First-principles data

Task: estimate the MS2 result for trigonal BAlP₂ (#156).
Answer: mean electron mass 0.30 electron masses

Q: What does LDA (VWN) give for a two-dimensional structure of VTiO₄ (strained +0.8% along both in-plane axes)?
A: The net moment is 0.17 μB per atom.

Task: estimate the PW91 result for CuAu-ordered Ga₂AsP (-1.5% (001) biaxial strain).
Answer: mean electron mass 0.06 electron masses

Q: What does HSEsol give for a two-dimensional structure of In₂BiSbTe₆ (+1% uniaxial strain along the shortest lattice vector) (remark: doubtful)?
A: The ionization potential is 5.60 eV.

Task: estimate the PBE+D3(BJ) result for 2H β-GaSe (at 1.5 GPa) (remark: without LO-TO splitting).
Answer: top optical phonon 312 cm⁻¹
As measured, GaSe (hexagonal layered (beta), P63/mmc) at ambient pressure has a highest zone-centre phonon of 306.4 cm⁻¹ (single crystal, Raman scattering).

Q: What does DFT (PBE) give for a sheet of PtS2 (on the lattice of PtSe2)?
A: The electron affinity is 4.83 eV.

Task: estimate the PBE0 result for orthorhombic Al₅P₂As₃ (#44) (in the unit cell of Ga₅P₂As₃).
Answer: theoretical smallest direct gap 2.675 eV

Q: What does PBEsol+D3(BJ) give for 4H-SiC (#186) (at 10 GPa) (remark: without LO-TO splitting)?
A: The top optical phonon is 966 cm⁻¹.
In the lab, SiC (3C (zinc blende), F-43m) at ambient pressure shows a highest zone-centre phonon of 797.5 cm⁻¹ (292 K, FTIR reflectance).

Task: estimate the DFT (r2SCAN) result for hexagonal BN (remark: doubtful).
Answer: hole mass (harmonic mean over directions) 0.983 m_e

Task: estimate the DFT (PBEsol) result for tetragonal GaInK₂Se₄ (#121).
Answer: mean electron mass 0.22 electron masses

Q: What does PBEsol+U give for trigonal CeSrO₃ (#156) (-1% (0001) biaxial strain) (remark: doubtful)?
A: The hole mass (harmonic mean over directions) is 3.471 m_e.

Task: estimate the optB88-vdW result for tetragonal SnZnAs₂ (#115) (in the unit cell of ZnSnP₂) (remark: doubtful: the gap is so narrow that the bands may be crossed or inverted).
Answer: theoretical band gap 0.09 eV
Measurements on unstrained SnZnAs2 (I-42d) find a band gap of 0.73 eV.

Task: estimate the DFT (PBEsol) result for trigonal InScN₂ (#156) (-1% (0001) biaxial strain).
Answer: volume 14.7 Å³ per atom

Q: What does SevenNet-l3i5 (machine-learned potential) give for cubic Ni₃Zr (#221)?
A: The shear modulus (Hill average) is 60.73 GPa, the Young's modulus (Hill average) is 165.0 GPa, the elastic constant C11 is 260.3 GPa, the elastic constant C12 is 160.9 GPa, the elastic constant C44 is 69.48 GPa and the Poisson's ratio (Hill average) is 0.358.

Q: What does DFT (PBEsol) give for cubic Zr₂SrPbO₆ (#225)?
A: The Poisson's ratio (Hill average) is 0.270, the longitudinal speed of sound in a polycrystal is 6.583 km/s, the transverse speed of sound in a polycrystal is 3.692 km/s and the elastic Debye temperature is 505.3 K.

Q: What does DFT (r2SCAN) give for cubic InIr (#221) (+2% (001) biaxial strain)?
A: The theoretical band gap is 0.00 eV.

Task: estimate the optB86b-vdW result for hexagonal TaN (#186).
Answer: density of states at the Fermi level 0.220 states/eV per atom, mean Fermi velocity 2.616 10⁵ m/s and energy relative to the P-62m structure 448.7 meV/atom

Task: estimate the DFT (PBEsol) result for trigonal Zn₃HgS₂Te₂ (#156) (-1.5% (0001) biaxial strain).
Answer: lattice constant a 4.032 Å, lattice constant c 13.87 Å, density 6.088 g/cm³, mean distance to the nearest neighbour 2.444 Å, shortest distance from Hg to its first shell of neighbours 2.488 Å and longest distance from Hg to its first shell of neighbours 2.747 Å

Q: What does PET-OMAD-S+D3(BJ) (machine-learned potential) give for rhombohedral Ga₃In₄As₇ (#160) (ordered R3m structure with 29% unlike-atom pairs)?
A: The lowest optical phonon at the zone centre (negative if imaginary) is 24.93 cm⁻¹.

Q: What does HSE06@PBE give for Hg3SO6 (P3121) (-1.2% biaxial strain in the (0001) plane)?
A: The theoretical band gap is 2.16 eV.

Task: estimate the PET-MAD-S 1.6 (machine-learned potential) result for tetragonal ScMgS₂I (#119).
Answer: shear modulus (Hill average) 17.38 GPa, Young's modulus (Hill average) 46.94 GPa, elastic constant C11 65.47 GPa, elastic constant C12 37.77 GPa, elastic constant C13 44.94 GPa and elastic constant C33 96.44 GPa

Task: estimate the PBE+D3 result for rock-salt InN (Fm-3m) (remark: without LO-TO splitting).
Answer: top optical phonon 267 cm⁻¹
Experiment gives InN (F-43m) a highest zone-centre phonon of 457 cm⁻¹ (film, Raman scattering).

Task: estimate the MS2 result for rhombohedral Ga₃InP₄ (#160).
Answer: mean electron mass 0.16 electron masses

Q: What does hybrid DFT (HSE06) give for hexagonal SnO (#186)?
A: The theoretical band gap is 1.76 eV.
Measurements on SnO (P4/nmm) find a band gap of 0.7 eV (indirect, approximate).